crystal & space group & system & theory & result & observed \\
\hline
monoclinic Mg$_2$ZnO$_3$ & C2/m, monoclinic & -2% biaxial strain in the (001) plane & DFT (PBEsol) & minimum optical phonon frequency ω$_{min}$ at the Γ point (imaginary modes negative) 144.6 cm^-1; direction-averaged optical dielectric constant 3.736; long-wavelength refractive index n$_∞$ averaged over polarisation directions 1.933 & - \\
Hf2ZrCN2 & I4/mmm & -2.4% biaxial strain in the (001) plane & DFT (PBE) & density of states within about 0.2 eV of the Fermi energy 0.227 states/eV per atom; strain energy E$_s$ 29.47 meV/atom; avg. in-plane stress (+ = tension) -16.89 GPa & - \\
ordered Sb$_2$Se$_{1.5}$Te$_{1.5}$ & - & two-dimensional crystal, +2.25% uniaxial strain along a shortest lattice vector, other dimensions held & LAK & E$_{vac}$ − E$_{CBM}$ 4.6 eV & - \\
chalcopyrite CGSe & I$\bar{4}$2d, tetragonal & at 6 GPa & SevenNet-0 (machine-learned potential) & atomic volume 21 Å3/atom & CuGaSe2 (I-42d) at ambient pressure: volume = 21.76 Å³/atom (293 K, diffraction) \\
rhombohedral Sc$_2$MgO$_4$ & R3m, rhombohedral & at 10 GPa & SevenNet-l3i5 (machine-learned potential) & atomic volume 12 Å3/atom & - \\
monoclinic ordered Hg$_{0.375}$Zn$_{0.625}$S & Pm, monoclinic & - & PET-OMAD-S (machine-learned potential) & atomic volume 21 Å3/atom & - \\
rhombohedral ordered In$_{0.6}$Ga$_{0.4}$P & R3m, rhombohedral & -4.5% biaxial strain in the (0001) plane & GFN1-xTB (tight binding) & strain energy E$_s$ 44.07 meV/atom; avg. in-plane stress (+ = tension) -6.706 GPa & - \\
cubic BaCl2 & Fm-3m & +1.5% uniaxial strain along [001], other dimensions held & PBE+D3(BJ) & theoretical bandgap energy 5.7 eV & - \\